DFT results

Al₃Ni₂Pt (P4/mmm); DFT-LDA; volume: 12.3 A^3/atom
AgTi₂ (I4/mmm), -2% uniaxial strain along [100]; r2SCAN meta-GGA; volume: 17.0 A^3/atom
TaSn₂Se₄Te₂ (C2/m); rVV10; volume: 28.3 A^3/atom
Cd₃Ir₂Fe (P4/mmm); r2SCAN meta-GGA (remark: not the ground state); volume: 16.5 A^3/atom
GaAlCuS₃Br (Cm); r2SCAN meta-GGA; volume: 21.6 A^3/atom
LaNbO4 (I41/amd); PET-OMat-S (machine-learned potential); volume: 16.9 A^3/atom; vs observed: LaNbO4 (C2/c): volume 13.95 Å³/atom (diffraction)
Ag₂AuNi (R3m); PET-OMat-S (machine-learned potential); volume: 16.1 A^3/atom
HfAgGa (P-6m2); MS2; volume: 17.5 A^3/atom
Ga₂NP (P4̄m2); DFT (PBEsol); volume: 15.3 A^3/atom
ordered MgSi₀.₅Ge₀.₅O₃ (C2/m); vdW-DF-C09; volume: 8.8 A^3/atom
AuCs₃C₄N₄ (R3c); r²SCAN0; volume: 25.3 A^3/atom
HP-Bi₂O₃, +0.8% biaxial strain in the (10-10) plane; r2SCAN meta-GGA; volume: 16.3 A^3/atom; vs observed: unstrained Bi2O3 (P-421c): volume 16.88 Å³/atom (diffraction)
PdZnP (F4̄3m); SCAN; volume: 15.5 A^3/atom
BeCsBrCl₂ (Cc), +2.4% uniaxial strain along [100]; PET-OMat-S (machine-learned potential); volume: 35.0 A^3/atom
Mo₃W₄Nb₂ (P3̄m1); DFT (PBEsol); volume: 15.9 A^3/atom
In2Al3As5 (I-4m2), at 2 GPa; HSE06 hybrid DFT; volume: 24.3 A^3/atom
ordered CaAuAs₀.₂₅P₀.₇₅ (Fmm2); r²SCAN+SOC; volume: 21.3 A^3/atom
B2 RuAl; DFT (PBEsol); volume: 13.2 A^3/atom; vs observed: volume 13.39 Å³/atom (diffraction)
ordered GeS₀.₂Se₀.₂Te₀.₆ (Cm), +2% biaxial strain in the (001) plane; optB86b-vdW; volume: 25.8 A^3/atom
Cd₂MgSeSTe (Cm); DFT (PBEsol); volume: 28.2 A^3/atom
Pd₂La₂GeAs (P6̄m2), at 2 GPa; PET-OMat-S (machine-learned potential); volume: 22.4 A^3/atom
ordered Sn₀.₄Si₀.₆ (Imm2); GFN1-xTB (tight binding); volume: 26.0 A^3/atom
CuPt-ordered Ga₀.₅Al₀.₅As, at 1.5 GPa; vdW-DF3-opt2; volume: 22.7 A^3/atom
HgPO₂I (P2₁/m); DFT-LDA; volume: 18.3 A^3/atom
ordered In₀.₅Ga₀.₅N (R3m); GFN1-xTB (tight binding); volume: 14.9 A^3/atom
ordered Nb₀.₅Ta₀.₅SiC₂ (P3m1), -2.4% uniaxial strain along [11-20]; HSEsol; volume: 11.9 A^3/atom
B2NP (P-4m2), +1.5% biaxial strain in the (110) plane; GFN1-xTB (tight binding); volume: 8.9 A^3/atom
In₈Pd₃Ni (Pm3̄m); r2SCAN meta-GGA; volume: 21.2 A^3/atom
chalcopyrite NaPN2 (I-42d); DFT (PBEsol); volume: 10.8 A^3/atom; vs observed: volume 10.78 Å³/atom (diffraction)
Ag₄Au₃ (Immm), +3.6% uniaxial strain along [010]; r²SCAN+SOC; volume: 17.4 A^3/atom
GeH₂ (P4₃2₁2); DFT-LDA; volume: 11.2 A^3/atom
ordered HfIn₀.₅Al₀.₅ (I4̄m2); DFT (PBEsol); volume: 19.9 A^3/atom